Calculated properties

Ga2NSb in P3m1; revTPSS; volume: 18 Å³ per atom
LiGaIr4O8 in F-43m; r2SCAN (remark: doubtful: it includes the strain energy of another functional's geometry); formation energy: -1.0 eV per atom
ordered Mg0.25Zn0.75O in Amm2, [001] axis strained by +2.25%, remaining dimensions unchanged; rigid-ion Morse (force field); energy relative to the unstrained cell: 3.321 meV/atom; uniaxial stress, positive in tension: 3.813 GPa
CoAlO3 in R-3, at 9 gigapascals; PBEsol; lattice constant a: 4.738 Å; lattice constant c: 12.69 Å; density: 5.407 g/cm³; mean distance to the nearest neighbour: 1.843 Å; shortest distance from Co to its first shell of neighbours: 1.885 Å; longest distance from Co to its first shell of neighbours: 1.885 Å
ordered SnS0.5Se1.5 in C2/m, biaxial ε_∥ = +1%, (100) plane; PBEsol+D3 (remark: doubtful); mean electron effective mass: 0.26 electron masses
Bi2Se3, sheet, +2% biaxial strain in its plane; HSE06; electron affinity: 5.3 eV
MnSi2O5 in C2/c, spins ferromagnetic; PBE0; largest spin moment on one atom: 4.146 μB
CsGeI2Br in Pmmm; GW (G₀W₀@PBE); computed smallest direct gap: 2.664 eV
ThAu in Cmcm, +1.5% biaxial strain in the (001) plane; LDA; density of states within about 0.2 eV of the Fermi level: 1.128 states/eV per atom; mean Fermi velocity: 3.202 10⁵ m/s
AlB2N3 in R32; rVV10; volume: 10 Å³ per atom
ordered W0.5Mo0.5PI in P-6m2; PBE+D3(BJ); density of states within about 0.2 eV of the Fermi level: 0.566 states/eV per atom
B2 AlRu in Pm-3m; PBEsol; volume: 13 Å³ per atom [measured: volume = 13.39 Å³/atom (diffraction)]
CdTiO3 in R3c; r2SCAN; computed smallest direct gap: 3.018 eV [measured: CdTiO3 (Pnma): band gap = 2.8 eV (powder, diffuse reflectance)]
CaGeO3 perovskite in Pnma; LDA; hole mass (harmonic mean over directions): 1.905 m_e
ordered Ba0.5Ca0.5SnO3 in P4/mmm; SevenNet-l3i5 (machine-learned potential) (remark: without LO-TO splitting); highest zone-center phonon frequency: 752 cm⁻¹
Ru3NiSi4 in Pm; SevenNet-0 (machine-learned potential); shear modulus (Hill average): 58.44 GPa; Young's modulus (Hill average): 158.7 GPa
Pb2SSe, sheet, -1% uniaxial strain in its plane, at right angles to a shortest lattice vector; PBE; computed smallest direct gap: 1.401 eV
FeB-type TiSi, uniaxial strain ∥ [010]: +1.5%; PBE; lowest optical phonon at the zone centre (negative if imaginary): 167.7 cm⁻¹
Zr3NbN4 in Cmmm, applied [001]–[010] shear of +3.38%; PBEsol (remark: without LO-TO splitting); highest zone-center phonon frequency: 541 cm⁻¹
MgIn3 in P4/mmm, initial symmetry P4/mmm; PBE; density of states within about 0.2 eV of the Fermi level: 0.468 states/eV per atom; shear modulus (Hill average): 10.28 GPa; Young's modulus (Hill average): 28.16 GPa; elastic constant C11: 53.27 GPa; elastic constant C12: 25.54 GPa; elastic constant C13: 28.64 GPa
ordered Mg0.75Zn0.25O in Pm-3m, uniaxial strain ∥ [110]: +0.5%; PBE (remark: without LO-TO splitting); highest zone-center phonon frequency: 508 cm⁻¹
ordered Hf0.5Zr0.5O2 in I4_1/a, [001] axis strained by +1.5%, remaining dimensions unchanged; PBE; energy relative to the unstrained cell: 1.812 meV/atom; uniaxial stress, positive in tension: 3.627 GPa
SnSiO4 in F-43m; PBE; computed smallest direct gap: 2.772 eV
CdHgBeTe3 in P3m1; TPSS; computed smallest direct gap: 0.552 eV